Computed values

LaPb2TaO6 (space group C2/m), +2.4% biaxial strain in the (001) plane, other dimensions held
functional: r²SCAN
average electron effective mass: 0.37 mₑ

lithium hexafluoromanganate(IV) (Li2MnF6) (space group P4_2/mnm)
functional: GGA-PBEsol
mean atomic volume: 10 Å3/atom
observed: Li2MnF6 (P-3m1): volume = 10.44 Å³/atom (diffraction)

Al4AsPSb2 (space group Fmm2)
functional: r²SCAN
remark: doubtful: it includes the strain energy of another functional's geometry
relative energy taking the Pm atomic ordering with 46% unlike-species pairs as zero: -1.065 meV/atom

dimolybdenum nitride (Mo2N) (space group R-3m)
functional: DFT-LDA
calculated band gap: 0.0 eV
observed: Mo2N (phase not stated): band gap = 0 eV (a metal, no gap)

K4SrSe2F2 (space group P4/mmm), -1.2% uniaxial strain along [001]
functional: DFT-LDA
strain energy: 0.093 meV/atom
uniaxial tensile stress (negative in compression): -0.086 GPa

NbTiCSi (space group P4/mmm), at 3 GPa
functional: GGA-PBE
unit cell dimension a: 3.329 Å
lattice parameter c: 4.864 Å
volumetric mass density: 5.572 g/cm3
⟨dNN⟩: 2.354 Å
distance from silicon to the closest atom in its first coordination shell: 2.354 Å
longest Si bond length in the first coordination shell: 2.432 Å

Hf3SiO8 (space group C2/m)
functional: SevenNet-0 (machine-learned potential)
mean atomic volume: 11 Å3/atom

FeAsCl (space group Pmn2_1), at 7.5 GPa
functional: r2SCAN0
calculated band gap: 2.4 eV

Sn2Ga2Te5 (space group P-3m1)
functional: r2SCAN+rVV10
volumetric mass density: 6.424 g/cm3
⟨dNN⟩: 2.909 Å
unit cell dimension a: 4.181 Å
lattice parameter c: 17.33 Å
average distance from the Sn site to its 6 nearest neighbors: 3.074 Å

LaRu2Si2 (space group I4/mmm)
functional: GGA-PBEsol
volumetric mass density: 7.597 g/cm3
⟨dNN⟩: 2.546 Å
unit cell dimension a: 4.199 Å
lattice parameter c: 9.849 Å
average distance from the La site to its 18 nearest neighbors: 3.285 Å
observed: a = 4.22, c = 9.951 Å (diffraction)

ordered GaP0.5As0.5 (space group P3m1), on the lattice of In2PAs
functional: GFN1-xTB (tight binding)
remark: without LO-TO splitting
highest optical phonon frequency at Γ: 228 cm⁻¹

HfS2 (space group I41/amd)
functional: HSE06@PBE
calculated direct band gap: 2.093 eV

ordered In0.25Ga0.75Se0.75S0.25 (space group P3m1), +2% biaxial strain in the (0001) plane
functional: DFT-LDA
remark: doubtful: the gap is so narrow that the bands may be inverted
direction-averaged hole mass mh (harmonic mean): 0.210 mₑ

ZrTiSeS3O2, two-dimensional structure
functional: RPBE
remark: doubtful
electron affinity: 4.5 eV

InPOF5 (space group C2/m)
functional: GGA-PBEsol
calculated band gap: 2.8 eV

ZnSnCTe (space group I2_12_12_1), -2% biaxial strain in the (001) plane
functional: WC
calculated band gap: 0.0 eV

Sc2BiAlO6 (space group R3)
functional: GW (G0W0@PBE)
calculated band gap: 3.7 eV

ordered Ge0.5Sn0.5S0.25Te0.75 (space group Pmmm)
functional: GGA-PBEsol
unit cell dimension a: 4.196 Å
lattice parameter b: 6.032 Å
lattice parameter c: 8.392 Å
volumetric mass density: 6.236 g/cm3
⟨dNN⟩: 2.923 Å

ordered Sn0.5Ge0.25Si0.25O2 (space group P2/m), +2.25% biaxial strain in the (001) plane, other dimensions held
functional: GGA-PBE
direction-averaged hole mass mh (harmonic mean): 1.684 mₑ
average in-plane stress (tensile positive): 10.02 GPa

ordered K0.5Na0.5ZnF3 (space group Fm-3m), at 3 GPa
functional: PET-OMAD-S (machine-learned potential)
remark: without LO-TO splitting
highest optical phonon frequency at Γ: 571 cm⁻¹

GeSi5N8 (space group R-3m), +2.4% biaxial strain in the (0001) plane, other dimensions held
functional: GGA-PBE
strain energy: 21.91 meV/atom
average in-plane stress (tensile positive): 16.14 GPa

SrFeCO2 (space group P4/mmm), -1.5% uniaxial strain along [001]
functional: GGA-PBEsol
magnetization M: 0.3 μ_B/atom

GaAl2Sb3 (space group P3m1), +1.6% biaxial strain in the (10-10) plane
functional: PET-OMAD-S+D3(BJ) (machine-learned potential)
mean atomic volume: 29 Å3/atom

ordered Si0.5Ge0.25Sn0.25 (space group P3m1)
functional: GFN1-xTB (tight binding)
mean atomic volume: 25 Å3/atom